DFT results

Cr$_2$GeO$_4$F$_2$ (space group Pnma)
functional: DFT-PBEsol
remark: not the ground state
maximum spin magnetic moment on a single atom: 2.329 μB

Ni$_3$Cd$_4$Sn$_3$ (space group Im-3m)
functional: DFT-PBE
maximum spin magnetic moment on a single atom: 0.000 μB

Cr$_3$MnSi$_4$ (space group R3)
functional: DFT (LDA)
remark: doubtful
maximum spin magnetic moment on a single atom: 0.242 μB

InMnVO$_6$ (space group P4$_2$nm)
functional: DFT-r2SCAN
maximum spin magnetic moment on a single atom: 2.850 μB

CdCl2-type cobalt chloride, (0001) in-plane biaxial strain of -2.25%
functional: DFT-r2SCAN
maximum spin magnetic moment on a single atom: 2.546 μB
experiment: unstrained CoCl2 (rhombohedral, R-3m): ordered moment 3.1 μB (for Co, neutron diffraction)

MnCoAs (space group Pnma)
functional: DFT-PBE
maximum spin magnetic moment on a single atom: 3.050 μB

MnCd$_2$S$_3$ (space group I-4m2)
functional: DFT-HSE06
maximum spin magnetic moment on a single atom: 4.182 μB

BaMn$_4$O$_6$ (space group P-4m2)
functional: DFT-r2SCAN
maximum spin magnetic moment on a single atom: 3.920 μB

LiMnPO4 (space group Pnma), +3% uniaxial strain along [001], other dimensions held
functional: DFT-r2SCAN
remark: not the ground state
maximum spin magnetic moment on a single atom: 4.581 μB
experiment: unstrained LiMnPO4 (olivine, Pnma): ordered moment 5.2 μB (for Mn, neutron diffraction)

VSe2, sheet
functional: HSEsol
maximum spin magnetic moment on a single atom: 1.278 μB

CaFe$_4$Sb$_{12}$ (space group Im-3), in the SrFe$_4$Sb$_{12}$ lattice
functional: DFT-PBE
maximum spin magnetic moment on a single atom: 0.611 μB

BiFe2AlO6 (space group R3), +3.6% shear strain between [1-100] and [0001]
functional: DFT-PBE
maximum spin magnetic moment on a single atom: 3.707 μB
E$_{strained}$ − E$_{unstrained}$: 2.378 meV atom⁻¹
shear stress: 1.861 GPa

KMnO2 (space group I-4), on the lattice of KCoO2
functional: DFT (LDA)
maximum spin magnetic moment on a single atom: 3.268 μB

LaNd$_3$Zr$_4$O$_{14}$ (space group R-3m), (11-20) in-plane biaxial strain of -1.5%
functional: DFT-PBEsol
maximum spin magnetic moment on a single atom: 2.838 μB
mean in-plane stress (negative in compression): -4.771 GPa

Sr$_4$MnO$_6$ (space group R-3c)
functional: DFT-r2SCAN
maximum spin magnetic moment on a single atom: 2.910 μB

chromium(III) chloride (CrCl$_3$), nanosheet, +1.5% equibiaxial in-plane strain
functional: DFT (LDA)
maximum spin magnetic moment on a single atom: 2.685 μB

Na$_2$CrF$_5$ (space group C2/c)
functional: DFT-r2SCAN
maximum spin magnetic moment on a single atom: 2.870 μB

MnP-type FeAs (space group Pnma), -0.75% biaxial strain in the (100) plane
functional: DFT-PBE
maximum spin magnetic moment on a single atom: 1.172 μB
experiment: unstrained FeAs (MnP type, Pnma): ordered moment 0.5 μB (for Fe, double-helical magnetic order)

K$_4$Na$_2$Co$_2$O$_5$ (space group P4$_2$/mnm)
functional: DFT-r2SCAN
maximum spin magnetic moment on a single atom: 2.480 μB

NaGdO$_2$ (space group I4$_1$/amd)
functional: LDA+U
maximum spin magnetic moment on a single atom: 6.860 μB

Ag$_2$Ni$_2$O$_3$ (space group P2$_1$2$_1$2$_1$)
functional: PBE+U
maximum spin magnetic moment on a single atom: 1.770 μB

RbAg$_2$FeO$_3$ (space group Pnma)
functional: PBE+U
maximum spin magnetic moment on a single atom: 4.130 μB

FeSn3O2F10 (space group C2/m)
functional: PBE+U
maximum spin magnetic moment on a single atom: 4.390 μB

Hf$_2$NbVO$_8$ (space group Cmm2), -2% strain applied along the [100] axis
functional: DFT-PBEsol
maximum spin magnetic moment on a single atom: 1.673 μB
E$_{strained}$ − E$_{unstrained}$: 6.639 meV atom⁻¹
σ (uniaxial, tension positive): -8.807 GPa

L12 Ni$_3$Pd
functional: DFT-PBEsol
maximum spin magnetic moment on a single atom: 0.703 μB
Poisson's ratio (Hill): 0.311
polycrystalline longitudinal sound velocity: 5.768 km/s
speed of sound (shear waves, polycrystal): 3.018 km/s
Debye temperature (elastic): 445.0 K

SrCr$_2$P$_2$O$_{10}$ (space group Fddd)
functional: DFT-r2SCAN
maximum spin magnetic moment on a single atom: 2.420 μB

KMnF3 (space group P4/mmm), on the lattice of KFeF3
functional: rSCAN
maximum spin magnetic moment on a single atom: 4.580 μB
experiment: KMnF3 (Pnma): ordered moment 4.8 μB (for Mn, give or take 0.2, at 10 K, by neutron diffraction, on a powder)

Ca$_3$V$_2$O$_7$ (space group Cmc2$_1$)
functional: DFT-r2SCAN
maximum spin magnetic moment on a single atom: 0.900 μB

Fe$_{12}$As$_3$P$_4$ (space group P-6)
functional: DFT-PBE
maximum spin magnetic moment on a single atom: 2.180 μB

YV$_2$F$_{11}$ (space group I4/mcm)
functional: DFT-r2SCAN
maximum spin magnetic moment on a single atom: 0.980 μB

MnHg$_2$S$_3$ (space group I-4m2)
functional: r2SCAN+rVV10
maximum spin magnetic moment on a single atom: 4.026 μB

ScNiP (space group Pnma)
functional: DFT-PBE
maximum spin magnetic moment on a single atom: 0.000 μB